We ran optB88-vdW on SnHfO4 (Pmn21) (at 20 gigapascals) and found that its computed VBM–CBM gap is 3.40 eV.
When Pt2S2SeTe (P3m1) is calculated with rVV10, the computed VBM–CBM gap is 0.00 eV.
We ran PBE on ScN (scandium(III) nitride) (P63/mmc) (remark: doubtful: so small a gap may close between the k-points) and found that its computed VBM–CBM gap is 0.03 eV. As measured, ScN (rock salt, Fm-3m) has a band gap of 1.2 eV (ARPES).
When Mo2W2S7Se (Pm) ((001)-plane biaxial strain: -0.8%) is calculated with HSE06@PBE, the computed VBM–CBM gap is 1.41 eV.
When InMnNi2 (Pm-3m) is calculated with PBEsol, the computed VBM–CBM gap is 0.00 eV.
When Ti3SiC4 (P-43m) (lattice parameters set to Sn3SiC4 values) is calculated with SCAN, the computed VBM–CBM gap is 0.85 eV.
We ran PBEsol on VMnP2 (P-3m1) (lattice parameters set to MnVAs2 values) and found that its computed VBM–CBM gap is 0.00 eV.
When a 2D form of Pt2SSe3 (+1% in-plane biaxial strain) is calculated with PBEsol, the computed VBM–CBM gap is 1.33 eV.
We ran PBEsol on La2ScAlO6 (Fm-3m) and found that its computed VBM–CBM gap is 3.15 eV.
When La2YLuO6 (P3m1) (+1.5% uniaxial strain along [11-20]) is calculated with LDA, the computed VBM–CBM gap is 3.27 eV.
When PbLi2TeO6 (R3) is calculated with PBE, the computed VBM–CBM gap is 1.02 eV.
When AlLiK4F8 (C2/m) is calculated with r2SCAN+D3(BJ), the computed VBM–CBM gap is 6.48 eV.
We ran r2SCAN+rVV10 on Al2In4N5P (Cm) ((001)-plane biaxial strain: +2.4%) and found that its computed VBM–CBM gap is 0.00 eV.
We ran PBEsol+D3(BJ) on B2 AgMg (Pm-3m) (at 8 gigapascals) and found that its computed VBM–CBM gap is 0.00 eV. When AgMg (Pm-3m) at ambient pressure is measured, the band gap is 0 eV (metallic, no gap).
We ran PBE+D3 on Ga4CaBaO8 (Imm2) (biaxially strained by +2% in the (001) plane, cell otherwise fixed) and found that its computed VBM–CBM gap is 3.11 eV.
We ran RPBE on C15 Laves phase BaPd2 (Fd-3m) (+2.4% biaxial strain in the (001) plane) and found that its computed VBM–CBM gap is 0.00 eV.